Computed values

NaLaHf2O6 in P4/mmm, at 9 GPa
functional: DFT-PBE
computed band gap: 3.64 eV

ordered Sc0.5Ga0.25Al0.25N in #8
functional: DFT (r2SCAN)
computed band gap: 1.45 eV

In2AlAs3 in #119, under uniaxial strain of -3% in the [110] direction
functional: rev-vdW-DF2
computed band gap: 0.00 eV

AlBO3 in #167, keeping the GaBO3 lattice
functional: DFT-PBEsol
computed band gap: 5.21 eV

In2YAlN4 in #40
functional: mBJ
computed band gap: 1.74 eV

ordered Ge0.5Si0.5O2 in #7, under uniaxial strain of +1% in the [010] direction
functional: HSE06@PBE
computed band gap: 6.09 eV

Y2Si2O5Se2 in #139, at 4 GPa
functional: DFT-PBEsol
computed band gap: 0.59 eV

ordered Cd0.5Zn0.5S in #115, (110)-plane biaxial strain: +1%
functional: GW (G₀W₀@PBE)
computed band gap: 2.12 eV

Tl6TeO6 in #148, under uniaxial strain of +2.25% in the [1-100] direction
functional: DFT (r2SCAN)
computed band gap: 1.77 eV

AuBr in #138
functional: PBE0@PBE
computed band gap: 3.16 eV

Zr2TiSnTe8 in #10, under uniaxial strain of +2% in the [100] direction
functional: DFT (LDA)
computed band gap: 0.00 eV

LaYS3 in #156, under uniaxial strain of -0.5% in the [11-20] direction
functional: GW (G₀W₀@PBE)
computed band gap: 3.09 eV
experiment: unstrained LaYS3 (P21/m): band gap = 2.0 eV (at an unstated temperature)

AgAu2In in #216
functional: DFT-PBE
computed band gap: 0.00 eV

ordered Hf0.5Zr0.5GeO4 in #119
functional: PBE0@PBE
computed band gap: 6.99 eV

MnS in #166
functional: PBE+U
computed band gap: 1.89 eV

CsI in #225
functional: GW (G₀W₀@PBE)
computed band gap: 6.24 eV
experiment: CsI (B2 (CsCl-type), Pm-3m): band gap = 6.3 eV